First-principles data

With PBEsol, we obtain for CuPt-ordered GaAlAs<sub>2</sub> (R3m, rhombohedral) (-1.5% uniaxial strain along [0001]) an orientationally averaged effective hole mass (harmonic average) of 0.158 m0, a strain energy E<sub>s</sub> of 2.053 meV atom⁻¹ and a uniaxial stress σ (positive in tension) of -1.893 GPa.

Calculations on HfO<sub>2</sub> (hafnia) (P4<sub>2</sub>/nmc, tetragonal) (+1% biaxial strain in the (110) plane) with WC yield a strain energy E<sub>s</sub> of 3.102 meV atom⁻¹ and a mean in-plane stress σ<sub>∥</sub> (positive = tensile) of 4.526 GPa.

With r²SCAN, we obtain for AsTe (Fm-3m) (remark: doubtful) an electronic DOS in a window of about ±0.2 eV centered on the Fermi energy of 0.514 states/eV per atom and a ⟨v<sub>F</sub>⟩ of 15.10 10⁵ m/s.

With LDA, we obtain for a 2D form of TiSn<sub>2</sub>S<sub>6</sub> (-1.5% biaxial strain in its plane) an electron affinity of 5.95 eV.

Calculations on GeSi<sub>5</sub>N<sub>8</sub> (Pm, monoclinic) (-1% biaxial strain in the (001) plane) with GFN1-xTB (tight binding) yield an orientationally averaged effective hole mass (harmonic average) of 1.869 m0, a strain energy E<sub>s</sub> of 2.343 meV atom⁻¹ and a mean in-plane stress σ<sub>∥</sub> (positive = tensile) of -3.272 GPa.

With PBE, we obtain for CuNbO3 (R-3c) a ΔE<sub>f</sub> of -1.89 eV per atom.

Calculations on CuSnO<sub>3</sub> (copper(II) stannate) (R-3, rhombohedral) with LDA yield a V/N of 10.9 Å^3/atom.

Calculations on GeSiO<sub>4</sub> (Cmmm, orthorhombic) with HSE06 yield a computed E<sub>g</sub>^dir of 4.741 eV.

Calculations on Au3Ag4In5 (P3m1) (+0.5% biaxial strain in the (0001) plane) with optB88-vdW yield a computed bandgap energy of 0.00 eV.

Calculations on ZrWSi4 (C2/m) (on the lattice of NbWSi4) with PBEsol yield an electronic DOS in a window of about ±0.2 eV centered on the Fermi energy of 0.319 states/eV per atom.

With PBE, we obtain for HfPd<sub>5</sub> (F-43m, cubic) an a-axis length of 7.338 angstrom, a ρ<sub>calc</sub> of 11.95 g/cm3, a nearest-neighbor distance averaged over all atoms of 2.740 angstrom, a shortest Hf nearest-neighbour distance of 3.043 angstrom and a largest Hf–ligand distance in the first coordination shell of 3.177 angstrom.

Calculations on CdTe (Fm-3m) (on the lattice of SnTe) with PET-OMAD-S (machine-learned potential) yield a polycrystalline longitudinal elastic wave velocity v<sub>l</sub> of 2.815 km s⁻¹, a v<sub>t</sub> (polycrystal) of 1.532 km s⁻¹ and a Debye temperature (elastic) of 162.0 K. Experiment gives unstrained CdTe (sphalerite, F-43m) a Debye temperature of 164 K (0 K). Experiment gives unstrained CdTe (zincblende, F-43m) a longitudinal speed of sound of 3.4 km/s (300 K) and a transverse speed of sound of 1.7 km/s (300 K).

With PBE, we obtain for Hf<sub>4</sub>RhNi (F-43m, cubic) a ΔE<sub>f</sub> of -0.48 eV per atom.

Calculations on Sc<sub>2</sub>InGaO<sub>6</sub> (R3, rhombohedral) (-1.5% biaxial strain in the (0001) plane) with GLLB-SC yield a m<sub>e</sub>* of 0.51 m0.

Calculations on MnS (manganese(II) sulfide) (P6<sub>3</sub>mc, hexagonal) (at 2 GPa) with PBEsol (remark: doubtful) yield an electronic DOS in a window of about ±0.2 eV centered on the Fermi energy of 0.732 states/eV per atom, a ⟨v<sub>F</sub>⟩ of 2.634 10⁵ m/s and a ΔH relative to the NiAs structure type of 114.9 meV atom⁻¹.

Calculations on AlN (aluminum nitride) (P6<sub>3</sub>/mmc, hexagonal) (-0.75% uniaxial strain along [11-20]) with PBE yield an orientationally averaged effective hole mass (harmonic average) of 0.660 m0, a strain energy E<sub>s</sub> of 0.836 meV atom⁻¹ and a uniaxial stress σ (positive in tension) of -4.012 GPa.

Calculations on HfNCl (R-3m) with optB88-vdW (remark: without LO-TO splitting) yield a highest-frequency Γ mode without LO–TO splitting of 618 cm-1. Experimentally, HfNCl (R-3m) has a highest zone-centre phonon of 633 cm⁻¹ (Raman spectroscopy).

With MACE-MPA-0 (machine-learned potential), we obtain for Pb2SnTiO6 (P4mm) a V/N of 13.8 Å^3/atom.

With PBE, we obtain for LaScAl<sub>2</sub>O<sub>6</sub> (R32, rhombohedral) an orientationally averaged effective hole mass (harmonic average) of 0.994 m0.

Calculations on sigma-Ta<sub>2</sub>Al (at 7.5 GPa) with r²SCAN yield a volume strain ε<sub>V</sub> of -3.700 %.

Calculations on Cd2TeSe (Cm) (+3% uniaxial strain along [010]) with PBEsol yield a m<sub>e</sub>* of 0.04 m0.

With MACE-MPA-0 (machine-learned potential), we obtain for RbSn<sub>2</sub>Sb<sub>3</sub>O<sub>12</sub> (R-3, rhombohedral) a ΔE<sub>f</sub> of -1.51 eV per atom.

Calculations on WMoN<sub>2</sub> (P-3m1, trigonal) with PBE yield a V/N of 10.2 Å^3/atom.

With GW (G₀W₀@PBE), we obtain for Zn<sub>2</sub>Cl<sub>3</sub>Br (P-6m2, hexagonal) a computed E<sub>g</sub>^dir of 2.845 eV.

Calculations on PHF<sub>2</sub> (P2<sub>1</sub>2<sub>1</sub>2<sub>1</sub>, orthorhombic) (-2% biaxial strain in the (001) plane) with LDA yield a computed E<sub>g</sub>^dir of 2.822 eV.

With r²SCAN, we obtain for Cu<sub>2</sub>AgIn (F-43m, cubic) a computed bandgap energy of 0.00 eV.

With LDA, we obtain for ZnTe (zinc telluride) (-1% biaxial strain in the (110) plane) a strain energy E<sub>s</sub> of 1.882 meV atom⁻¹ and a mean in-plane stress σ<sub>∥</sub> (positive = tensile) of -1.086 GPa.

Calculations on HfMo<sub>3</sub>N<sub>4</sub> (P4/mmm, tetragonal) with LDA yield an electronic DOS in a window of about ±0.2 eV centered on the Fermi energy of 0.636 states/eV per atom.

Calculations on NaLiS<sub>2</sub> (P6<sub>3</sub>/mmc, hexagonal) with RPBE yield an orientationally averaged effective hole mass (harmonic average) of 0.859 m0.

With LDA, we obtain for VAsO<sub>5</sub> (vanadyl arsenate) (P-1, triclinic) (+3% biaxial strain in the (001) plane, other dimensions held) a computed E<sub>g</sub>^dir of 1.177 eV.

Calculations on AuAgAl (R3m, rhombohedral) (+3.6% shear strain between [0001] and [11-20]) with TPSS yield an electronic DOS in a window of about ±0.2 eV centered on the Fermi energy of 0.249 states/eV per atom and a ⟨v<sub>F</sub>⟩ of 10.59 10⁵ m/s.

Calculations on AuSn<sub>2</sub> (Fm-3m, cubic) with PBE yield a V/N of 26.4 Å^3/atom. In experiments on AuSn2 (Pbca), the volume is 23.72 Å³/atom (diffraction).